First-principles data

| Crystal | Space group | Case | experiment | Functional | Remark | Result |
|---|---|---|---|---|---|---|
| SnPdSc | P-62m | - | - | r²SCAN | - | mean atomic volume 20 Å³/atom |
| C2H6Hg | P2_1/c | strained +1.12% in shear between [001] and [010] | - | HSE06+D3 | doubtful | direction-averaged hole mass m_h (harmonic mean) 2.209 m_e |
| MnMg4Se4Te | I-4 | - | - | HSE06 | - | Voigt–Reuss–Hill shear modulus 16.10 GPa; E_Hill 43.31 GPa; C11 64.26 GPa; C12 35.40 GPa; C13 40.41 GPa; C33 58.95 GPa |
| Sn2Pb2S3Te | Cm | - | - | SevenNet-0 (machine-learned potential) | without LO-TO splitting | top zone-centre optical mode 202 cm⁻¹ |
| Cu2Ni2Ir | Imm2 | - | - | r²SCAN | - | net magnetization 0.4 μB/atom |
| Pd4Co3Fe2 | C2/m | - | - | PBEsol | - | mass density 10.39 g/cm³; mean nearest-neighbour distance 2.540 Å; unit cell dimension a 8.221 Å; b 3.738 Å; cell parameter along the c axis 7.789 Å; interaxial angle β in the conventional cell 107.5 degrees |
| Ni4ZrHf2Sb4 | I-42m | - | - | PBEsol | - | direction-averaged hole mass m_h (harmonic mean) 0.586 m_e |
| Ta4Ru3Co | I4/mmm | - | - | PBEsol | - | mean atomic volume 15 Å³/atom |
| AlZnNi4Ti2 | P-3m1 | in the Hf2Ni4ZnAl lattice | - | HSE06 | - | calculated band gap 0.0 eV |
| PtSi2O4 | P2_1/c | - | - | r2SCAN+rVV10 | - | photon energy at which the absorption coefficient reaches 10 μm⁻¹ 2.866 eV; 589 nm reflectivity 18.80 %; index of refraction n for 589 nm light 2.521; extinction coefficient at 589 nm 0.144; index of refraction n for 193 nm light 2.154; extinction coefficient at 193 nm 1.366 |
| TlLa5Se4 | I4/m | - | - | PBEsol | - | calculated band gap 0.0 eV |
| AlCo2Si2 | P-3m1 | - | - | HLE17 | - | density of states N(E) averaged over approximately E_F ± 0.2 eV 0.283 states/eV per atom |
| BaFePdP2 | F222 | - | - | HSE06 | - | net magnetization 0.0 μB/atom |
| PbCu2Hf2SiAs2 | P-4m2 | in the Hf2Cu2GeSiAs2 lattice | - | PBEsol | - | C33 227.7 GPa; C44 81.79 GPa; isotropic Poisson ratio (VRH) 0.284; polycrystalline longitudinal elastic wave velocity v_l 5.040 km s⁻¹; isotropic aggregate V_S 2.769 km s⁻¹; θ_D^el 367.0 K |
| LiICl2 | P6_3/mmc | - | - | TASK | - | median optical transition energy 8.795 eV |
| CS14 | R-3m | pressure: 0.5 GPa | CS14 (R-3m) at ambient pressure: a = 10.668, c = 11.551 Å (diffraction) | HSE06+D3 | - | unit cell dimension a 10.82 Å; cell parameter along the c axis 11.55 Å; mass density 1.961 g/cm³; mean nearest-neighbour distance 1.937 Å; smallest first-neighbour distance of carbon 1.542 Å; first-shell C bond distance (max.) 1.542 Å |
| stannite CdCu2GeTe4 | - | strained +1.5% in shear between [110] and [001] | - | CAM-B3LYP | - | calculated lowest direct band-gap energy E_dir 2.911 eV |
| CaBe2Ge2-type Co2UP2 | - | - | - | r²SCAN | - | formation energy per atom -0.9 eV/atom |
| VTaNbN3 | P3m1 | - | - | r²SCAN | - | mean atomic volume 10 Å³/atom |
| H4SnNBr3 | R3 | - | - | PBEsol+D3(BJ) | doubtful: it relaxed to a cell whose proportions differ from the given one's by over 8% | electron effective mass 0.32 m_e |
| IrHf3 | Pm-3n | - | - | SOGGA | - | density of states N(E) averaged over approximately E_F ± 0.2 eV 1.138 states/eV per atom |
| Hf4IrZn3 | Pmmm | - | - | optB88-vdW | - | density of states N(E) averaged over approximately E_F ± 0.2 eV 0.530 states/eV per atom |
| CoPd5 | R32 | at 6 GPa | - | MS-PBEl | - | net magnetization 0.7 μB/atom |
| demicheleite-(Br) (BiSBr) | - | ε_biax = +2.4% in the (010) plane | unstrained BiSBr (Pnma): volume = 26.00 Å³/atom (diffraction) | PET-MAD-S 1.6+D3(BJ) (machine-learned potential) | - | mean atomic volume 29 Å³/atom |